Simulation summary

Compound & Symmetry & System & Functional & Theoretical energy band gap [eV] & experiment \\
\hline
Ta3W2Mo3 & Pmmm, #47 & - & revTPSS & 0.00 & - \\
Al2O3 & Pbca & - & DFT-HSE06 & 7.67 & Al2O3 (phase not stated): band gap = 8.85 eV (perpendicular orientation) \\
NaTiHfTe4 & Cm & - & DFT-PBEsol & 0.00 & - \\
C14H12O8S4 & P-1, #2 & +2.4% [100] uniaxial strain & rVV10 & 0.79 & - \\
huanzalaite (MgWO4) & - & ε_biax = +1% in the (001) plane & DFT-HSE06 & 4.87 & MgWO4 (P2/c): optical gap = 4.17 eV (at an unstated temperature, by ultraviolet–visible spectroscopy, on a sample made by solid-state reaction) \\
AgHF2 & P6_3/mmc, #194 & ε_biax = +0.8% in the (0001) plane & HISS & 4.66 & - \\
SrPdSb2O6 & R3, #146 & - & DFT-HSE06 & 1.66 & - \\
ordered Sn0.75Si0.25 & I-42d, #122 & - & HSE12+SOC & 0.00 & - \\
MoAl4 & I4/m, #87 & - & PBEsol+DMFT & 0.00 & - \\
Na3WO4 & I-42m, #121 & - & LDA+U & 0.00 & - \\
Nb3Rh & Cmcm, #63 & - & DFT-r2SCAN & 0.00 & Nb3Rh (A15, Pm-3n): band gap = 0 eV (a metal, no gap) \\
C10H6Cl2N2S2 & P-1 & - & DD-RSH-CAM & 4.88 & - \\
Y2NiAl4Ge2 & I4/mmm, #139 & ε_biax = -3.6% in the (110) plane & DFT-HSE06 & 0.00 & - \\
ordered Ga0.5In0.5P0.5As0.5 & P222_1, #17 & - & DFT-PBEsol & 0.33 & - \\
Cs2KHS2O8 & C2/m, #12 & - & WC & 5.44 & - \\
ordered Mg0.2Cd0.4Zn0.4O & P1, #1 & ε_biax = -2% in the (001) plane & DFT-r2SCAN & 0.85 & - \\
Ta4VW & C2/m & +2.25% shear strain between [010] and [001] & DFT-PBEsol & 0.00 & - \\
HfZrCuAgSn4 & Pmm2, #25 & - & DFT-r2SCAN & 0.00 & - \\
Y4SiGeTe2 & Cmmm & - & DFT-PBEsol & 0.00 & - \\
CdHfF6 & R-3, #148 & - & DFT-HSE06 & 8.06 & - \\
CSe2 & Pa-3, #205 & - & mBEEF & 2.69 & - \\
Cd4Zn4Se7Te & Pmm2 & +3% shear strain between [001] and [100] & evGW@r2SCAN & 1.64 & - \\
Ba4Zr3Se10 & I4/mmm, #139 & - & PBE0+SOC & 1.27 & - \\
AgGe2Te3 & C2/c & -1% biaxial strain in the (010) plane & DFT-PBEsol & 0.00 & - \\
MgLa4Ag2Zn & R-3m & - & DFT-r2SCAN & 0.00 & - \\
RuSb4 & C222_1, #20 & - & HSE12s+SOC & 0.85 & - \\
MgZnIn2 & R-3m & on the lattice of AgZnIn2 & DFT-PBEsol & 0.00 & - \\
Pb3SeTe2 & Cmmm, #65 & at 8 GPa & DFT-HSE06 & 0.00 & - \\
MgAl2Se4 & I-4, #82 & - & r2SCAN0 & 4.81 & - \\
Rb2GeClBr5 & I4mm, #107 & +2.4% (001) biaxial strain, out-of-plane dimension fixed & DSH & 3.82 & - \\
C8H6Br4 & P-1, #2 & at 8 GPa & HSE06+D3 & 3.58 & - \\
Sn3HfO8 & C222, #21 & - & DD-RSH-CAM & 5.86 & - \\